Calculated properties

Formula  Symmetry  Case  measured  Method  Volume [Å³ per atom]
H2Pb2O3  P-3m1  -  -  rev-vdW-DF2  14.9
anti-CdI2-type tantalum hemicarbide  -  -  volume 13.77 Å³/atom (293 K, diffraction)  SCAN  13.6
CaAu₅Si₂  Immm  +1% [010] uniaxial strain  -  HSE06  19.1
C₁₄H₁₈Br₂I₂N₂  P-1  -  volume 12.17 Å³/atom (120 K, diffraction)  LDA  11.2
fluorite-type PtSn₂  -  (111) biaxial strain, ε = -1.5%  unstrained PtSn2 (Fm-3m): volume 22.19 Å³/atom (diffraction)  PBEsol  22.2
C2N2Se3  Pnma  at 1 GPa  C2N2Se3 (Pnma) at ambient pressure: volume 21.99 Å³/atom (diffraction)  r2SCAN+D3(BJ)  19.8
C₁₀H₆Te₂  P-1  (001) biaxial strain, ε = -3.6%  unstrained C10H6Te2 (P-1): volume 13.11 Å³/atom (298 K, diffraction)  r2SCAN+D3(BJ)  11.8
VPd₇  I4/mmm  (110) biaxial strain, ε = +2%  -  MEAM (force field)  14.9
VPt₃Zn₂  P4/mmm  -  -  r2SCAN  14.2
Hg₂Zn₃Se₃Te₂  R3m  -  -  SevenNet-0 (machine-learned potential)  28.7
HfTi₃O₈  C2/m  -  -  GFN1-xTB (tight binding)  9.7
Rb2CdGeSe4  C2  -  -  PBEsol  31.8